Compound	Symmetry	Case	experimental value	Functional	Remark	Result
La2Y4Sn3O2	I4/mmm	-	-	r2SCAN	-	volume 26 Å³/atom
rhombohedral La<sub>2</sub>Pd<sub>6</sub>Al intermetallic	R-3m	(0001) facet, 11.6 Å thin film	-	vdW-DF-C09	doubtful: it includes the strain energy of another functional's geometry	E<sub>surf</sub> 1.3 J m⁻²
hexagonal LiO	P63/mmc	Ge substituting for O, 1 in 16	undoped LiO (P63/mmc): optical gap 3.0 eV (powder, 295 K, UV/Vis diffuse reflectance)	PBEsol	-	calculated largest energy gap near the Fermi level 2.602 eV; calculated energy separation between the highest filled and lowest empty states 0.000 eV
InAu2Sb	P-6m2	-	-	PBEsol	-	incompressibility 96 GPa
cubic MgAgCuIn intermetallic	F-43m	-	-	PET-OMat-S (machine-learned potential)	-	ΔE<sub>f</sub> -0.1 eV per atom
tetragonal HfZrMoZn intermetallic	P4mm	-	-	GAM	-	density of states N(E) averaged over approximately E<sub>F</sub> ± 0.4 eV 0.898 states/eV per atom
monoclinic Ti<sub>4</sub>W intermetallic	P2<sub>1</sub>/m	(010) facet, 6.9 Å thin film	-	r2SCAN	-	E<sub>surf</sub> 2.2 J m⁻²
triclinic Sr<sub>5</sub>PtAg<sub>2</sub> intermetallic	P-1	Pd<sub>Pt</sub> center, 1 out of 4	-	r2SCAN	-	substitutional energy 0.8 eV